crystal; space group; case; theory; remark; result; measured
Rb3K3OS2; Fmm2; -; r2SCAN+D3(BJ)-ATM; without LO-TO splitting; ω_max(Γ) 372 cm^-1; -
rhodium vanadate; I4_1md; -; r2SCAN+rVV10; -; atomic volume 10.0 Å^3/atom; -
Rb2K3NaO2Te; Pmm2; -; SevenNet-0 (machine-learned potential); -; "Voigt–Reuss–Hill shear modulus 8.57 GPa; Hill-averaged Young's modulus 22.24 GPa; Hill-averaged Poisson ratio 0.297; speed of sound (longitudinal, polycrystalline) 3.403 km s⁻¹; polycrystalline shear wave velocity 1.827 km s⁻¹; Debye characteristic temperature from elastic data 187.8 K"; -
Cs4Si2AsP3; Cm; -; r2SCAN meta-GGA; -; atomic volume 34.1 Å^3/atom; -
Ti3Ge; Pm-3n; -; DFT (PBEsol); -; "electronic density of states near the Fermi level (within about 0.2 eV) 1.481 states/eV per atom; Voigt–Reuss–Hill shear modulus 59.09 GPa; Hill-averaged Young's modulus 154.7 GPa; stiffness matrix element C11 235.9 GPa; stiffness matrix element C12 84.75 GPa; stiffness matrix element C44 50.07 GPa"; -
Pb6S5Te; C2/m; -; HSE06 hybrid DFT; -; calculated VBM–CBM gap 0.87 eV; -
CsMgAgSe2; Cmme; -; HSE06 hybrid DFT; -; "ρ_calc 4.492 g/cm^3; mean nearest-neighbour distance 2.757 Å; length of lattice vector a 6.479 Å; b lattice parameter 14.85 Å; unit cell dimension c 6.501 Å; average bond length from Ag to its 2 closest atoms 2.487 Å"; -
AuCuIn4; P4/mmm; +0.5% biaxial strain in the (110) plane; r2SCAN meta-GGA; without LO-TO splitting; ω_max(Γ) 163 cm^-1; -
bismuth(III) telluride; I4_1md; -; DFT-LDA; -; atomic volume 35.1 Å^3/atom; Bi2Te3 (R-3m): volume = 33.87 Å³/atom (diffraction)
ordered Hf0.75Ti0.25O2; C2/m; same cell size and shape as Hf3ZrO8; PET-OMat-S (machine-learned potential); without LO-TO splitting; ω_max(Γ) 722 cm^-1; -
Zr2CoRh; P4/mmm; -; MACE-MPA-0 (machine-learned potential); -; compression modulus 141 GPa; -
iodine trichloride; P-1; P = 6 GPa; r2SCAN+D3(BJ); -; lowest q = 0 optical phonon frequency ν_opt (minus sign if imaginary) 65.55 cm^-1; -
inverse spinel cadmium orthostannate; Imma; -; HSE06 hybrid DFT; -; calculated VBM–CBM gap 1.87 eV; -
GaAu2Cu9; P-3m1; -; r2SCAN+SOC; -; heat of formation -0.06 eV atom⁻¹; -
PtLi3; Pmmm; -; HSE06 hybrid DFT; -; atomic volume 14.5 Å^3/atom; -
PtMn; P4/mmm; -0.8% axial strain in the [001] direction; HSE06 hybrid DFT; -; atomic volume 15.2 Å^3/atom; unstrained PtMn (P4/mmm): volume = 14.66 Å³/atom (diffraction)
La3Zn2Ga; Cmmm; -; HSE06 hybrid DFT; -; heat of formation -0.44 eV atom⁻¹; -
Mg2HgZnTe2S2; Fmm2; -; vdW-DF2; -; atomic volume 30.0 Å^3/atom; -
Cs2KRbCa4Sb4; I4mm; -; PET-OMat-S (machine-learned potential); -; compression modulus 17 GPa; -
fct iron platinum; -; +2% axial strain in the [100] direction; HSE12s; -; magnetic moment per atom 1.91 Bohr magnetons per atom; unstrained FePt (P4/mmm): net moment = 1.7 μB/atom
AuPO4; I-4; -; HSE06 hybrid DFT; -; atomic volume 12.7 Å^3/atom; -
chalcopyrite LGSe; -; -; HSE06 hybrid DFT; -; calculated VBM–CBM gap 3.18 eV; band gap = 3.4 eV (powder, optical band gap)
Pb5Mg2S5Se2; R3m; -; MACE-MPA-0 (machine-learned potential); -; "stiffness matrix element C44 36.34 GPa; Hill-averaged Poisson ratio 0.292; speed of sound (longitudinal, polycrystalline) 3.625 km s⁻¹; polycrystalline shear wave velocity 1.965 km s⁻¹; Debye characteristic temperature from elastic data 222.2 K"; -
ZrTi2InB; P4/mmm; -; DFT (PBEsol); -; heat of formation -0.42 eV atom⁻¹; -
Y4HfZrN6; C2/m; -; optB88-vdW; doubtful: it includes the strain energy of another functional's geometry; ΔE_mix vs. Immm Y2HfN3 and Immm Y2ZrN3 -0.674 meV atom⁻¹; -
Ga4NP2Sb; R3m; same cell size and shape as Ga4NP2As; SevenNet-l3i5 (machine-learned potential); -; lowest q = 0 optical phonon frequency ν_opt (minus sign if imaginary) 11.15 cm^-1; -
yttrium niobate; F-43m; -; r2SCAN meta-GGA; -; "length of lattice vector a 9.169 Å; ρ_calc 2.118 g/cm^3; mean nearest-neighbour distance 1.891 Å"; YNbO4 (β-fergusonite, C2/c): density = 5.57 g/cm³ (calculated from cell)
NaYSSe; R3m; -; DFT (PBEsol); -; compression modulus 45 GPa; -
NiAgIn4; P4/mmm; at 1.5 GPa; DFT (PBEsol); -; lowest q = 0 optical phonon frequency ν_opt (minus sign if imaginary) 76.93 cm^-1; -
ZrMoN; P4/nmm; -; HSE06 hybrid DFT; -; lowest q = 0 optical phonon frequency ν_opt (minus sign if imaginary) 141.6 cm^-1; -
Y4Ir2AgAuC2; I4/mmm; -; HSE06 hybrid DFT; -; "polycrystalline shear wave velocity 2.686 km s⁻¹; Debye characteristic temperature from elastic data 332.2 K"; -
YInSSe; R3m; -; optB88-vdW; -; heat of formation -1.60 eV atom⁻¹; -